Simulation summary

At the r2SCAN level, Bi2Pd [I4/mmm] shows a Debye temperature from elastic wave velocities of 125.8 K. Measurements on it find a Debye temperature of 136 K (calorimetric, low-temperature specific heat).
At the LDA level, rutile GeO2 [P42/mnm] shows a cell volume per atom of 9.2 Å^3/atom. When it is measured, the volume is 9.21 Å³/atom (diffraction).
According to r2SCAN, Mg4Ca2Eu3Ba3 [I4/mmm, No. 139] (remark: not the ground state) has a net magnetization of 1.93 μ_B/atom.
At the N12 level, Nb2Mo3 [I4/mmm] shows a DOS within ~0.2 eV of EF of 0.548 states/eV per atom.